PET-OMat-S (machine-learned potential) predicts that In4Al2P3As3 (Cm) has a formation energy from the elements of -0.31 eV per atom.
DFT-PBE gives ordered Mg0.5Zn0.5O (I41/amd, No. 141) a formation energy from the elements of -2.02 eV per atom.
PET-OMAD-S (machine-learned potential) gives TaNbN (Cm) a formation energy from the elements of -1.08 eV per atom.
DFT (r2SCAN) predicts that NaTaO3 (R-3) has a formation energy from the elements of -2.90 eV per atom. Experimentally, NaTaO3 (orthorhombic perovskite, Pnma) has a formation enthalpy of -1378 kJ/mol (powder, 298 K, oxide melt solution calorimetry with thermochemical cycle).